tetragonal Sc5Ir13Pt2 [P4/mmm] by r2SCAN -> bulk modulus 258 GPa
tetragonal ScNi4P2 [P42/mnm] by r2SCAN -> bulk modulus 194 GPa
orthorhombic TaPtSi [Pnma] by r2SCAN -> bulk modulus 240 GPa
trigonal Gd2NF2 [P-3m1] by r2SCAN -> bulk modulus 113 GPa
orthorhombic CrIrO4 [Cmmm] by r²SCAN+U -> bulk modulus 246 GPa
Na2Ca2(CO3)3 [Amm2] by r2SCAN -> bulk modulus 68 GPa [lab value: bulk modulus 56.6 GPa (single crystal, single-crystal X-ray diffraction to 14 GPa)]
tetragonal AgCdVO4 [I-4] by r2SCAN -> bulk modulus 42 GPa
NiAs-type RhBi [P63/mmc] by r2SCAN -> bulk modulus 128 GPa
tetragonal Zr2Rh [I4/mcm] by r2SCAN -> bulk modulus 121 GPa
trigonal MnBe2P2 [P-3m1] by r²SCAN+rVV10 -> bulk modulus 96 GPa
tetragonal SrPd2Zn2 [I4/mmm] by r²SCAN+rVV10 -> bulk modulus 83 GPa
hexagonal TiVB4 [P6/mmm] by r2SCAN -> bulk modulus 277 GPa
orthorhombic W2OsB2 [Cmmm], nonmagnetic calculation by r2SCAN -> bulk modulus 356 GPa
monoclinic Ni2TeSe3 [P21] by r2SCAN -> bulk modulus 65 GPa
tetragonal Ti2BeAl4Si [P4/mmm] by r2SCAN -> bulk modulus 120 GPa
tetragonal ThBi2 [P4/nmm] by r2SCAN -> bulk modulus 69 GPa